Calculated properties

Within r²SCAN+DMFT at 600 K, paramagnetic, Ba$_{2}$CaOsO$_{6}$ (#225) (double counting: following, kelvin: 600) is found to have a computed paramagnetic-phase band gap from dynamical mean-field theory of 0.0 eV. Within r²SCAN+rVV10, L10 TiAl (no spin) is found to have a formation energy from the elements of -0.44 eV/atom. When TiAl (P4/mmm) is measured, the formation enthalpy is -72.7 kJ/mol, or -0.377 eV per atom. Within r2SCAN meta-GGA, B2 YbMg is found to have a formation energy from the elements of -0.10 eV/atom. Within r²SCAN+rVV10, 2H-VSe$_{2}$ is found to have a barrier height for layer gliding of 1.45 meV/Å² and an energy barrier for interlayer sliding at the more resistant gap if two exist of 1.45 meV/Å². LiAgO (#139) was studied in r²SCAN+rVV10, where its bulk elastic modulus equals 77 GPa. Within r²SCAN+rVV10, TaNbTe$_{4}$ (#1) is found to have a shear modulus of 26 GPa and a Young's modulus of 65 GPa. an Al$_{2}$Te$_{3}$(01$\bar{1}$5) slab (#166) was studied in r²SCAN+D4 (remark: perhaps lowered by a distortion), where its γ$_{surf}$ equals 0.20 J/m^2. Within r2SCAN meta-GGA, a TcRu$_{3}$(0001) slab (#194) is found to have a H$_{2}$O adsorption energy (r2SCAN) of -0.64 eV, a NH$_{3}$ adsorption energy (r2SCAN) of -1.10 eV and an E$_{ads}$(H$_{2}$O) − E$_{ads}$(NH$_{3}$) (r2SCAN) of 0.455 eV. Within r2SCAN meta-GGA, Tl2Au2P2Se6 (C2/m) is found to have an average volume per atom of 27.2 Å³ per atom. Experimentally, it has a volume of 25.81 Å³/atom (175 K, diffraction). Na$_{3}$GeSe$_{3}$ (#14) was studied in r²SCAN+rVV10, where its total magnetic moment per atom equals 0.00 μ_B/atom. Pm$_{3}$Ag$_{2}$ (#123) was studied in r2SCAN meta-GGA, where its formation energy from the elements equals -0.22 eV/atom. Within r2SCAN meta-GGA, gamma-ZrNiH$_{3}$ is found to have a formation energy from the elements of -0.48 eV/atom. Y4TeS2 (Cmcm) was studied in r2SCAN meta-GGA, where its bulk elastic modulus equals 78 GPa. Tl$_{6}$Si$_{2}$O$_{7}$ (#147) was studied in r²SCAN+rVV10, where its total magnetic moment per atom equals 0.00 μ_B/atom. The (001) surface of Na8Tl7Ni8CoF48 (P312) was studied in r2SCAN meta-GGA (remark: may be polar), where its γ$_{surf}$ equals 0.47 J/m^2. ThBC (#91) was studied in r2SCAN meta-GGA, where its shear modulus equals 77 GPa and its Young's modulus equals 193 GPa. Within r2SCAN meta-GGA, CsZr$_{2}$Sb$_{3}$O$_{12}$ (#167) is found to have a density of 4.36 g/cm3, an energy above the convex hull of competing phases of 167 meV per atom and a cohesive energy of 5.14 eV/atom. Within r2SCAN meta-GGA, MgFeIr (Imma) is found to have a density of 9.83 g/cm3, an energy above the convex hull of competing phases of 49 meV per atom, a cohesive energy of 4.73 eV/atom and a DOS at the Fermi level of 0.54 per eV per atom. The (010) surface of CuHgInTe3 (C2221) was studied in r²SCAN+rVV10, where its semi-local DFT ionization potential (IP) equals 4.60 eV and its EA (semi-local DFT) equals 4.32 eV. Within HSEsol, CdZn7Sn8As16 (I-4) is found to have a formation energy from the elements of -0.24 eV/atom. GdNbO4 (C2/c) was studied in HSE06, on the structure from r²SCAN, where its ion-clamped dielectric constant equals 4.31. Within r2SCAN meta-GGA, InAlTe$_{3}$ (#9) is found to have a density of 4.99 g/cm3, an energy above the convex hull of competing phases of 6 meV per atom and a cohesive energy of 3.06 eV/atom. a ZrTiZnN(150) slab (#63) was studied in r2SCAN meta-GGA, where its H adsorption energy (r2SCAN) equals -1.00 eV, its OH adsorption energy (r2SCAN) equals -2.131 eV and its difference in adsorption energy (H minus OH) at the r2SCAN level equals 1.14 eV. a NbCuSi(001) slab (#129) was studied in r2SCAN meta-GGA, where its γ$_{surf}$ equals 2.17 J/m^2. Within r2SCAN meta-GGA, Tm$_{4}$HfN$_{5}$ (#87) is found to have a density of 11.70 g/cm3, an energy above the convex hull of competing phases of 7 meV per atom and a DOS at the Fermi level of 0.13 per eV per atom. Ba2Ce2O5 (Pbam) was studied in r2SCAN meta-GGA, where its bulk elastic modulus equals 77 GPa. a Co$_{2}$Si(013) slab (#62) (no spin) was studied in r2SCAN meta-GGA, where its work function equals 5.00 eV. Ga$_{15}$SbTe$_{8}$Se$_{32}$ (#82) was studied in r2SCAN meta-GGA, where its average volume per atom equals 27.2 Å³ per atom. Within r2SCAN meta-GGA, ScZr$_{4}$N$_{5}$ (#12) is found to have a density of 6.69 g/cm3, an energy above the convex hull of competing phases of 9 meV per atom, a cohesive energy of 7.08 eV/atom and a DOS at the Fermi level of 0.29 per eV per atom. The (131) surface of Zr2HgIn3 (Cmmm) was studied in r2SCAN meta-GGA, where its F adsorption energy (r2SCAN) equals -2.097 eV. Within r2SCAN meta-GGA, interstitial Ni in Ba$_{2}$CaO$_{3}$ (#164) is found to have a binding energy (BE) of one additional Ni atom of -2.18 eV, a ΔV$_{rel}$(Ni_i) of 32.9 Å³ and a difference in total cell magnetic moment (with minus without one interstitial Ni atom) of 0.00 μB. Within r²SCAN+rVV10, Mn$_{7}$InN$_{2}$ (#123) (remark: the magnetic order is undecided) is found to have a largest atom-resolved magnetic moment of 4.00 μB, a magnetic polarization J of 0.23 T, a magnitude of the spin polarisation of the Fermi-level density of states of 23 % and a magnetic energy difference ΔE = E$_{other}$ − E$_{FM}$ (lowest-energy other order) of -83 meV per magnetic atom.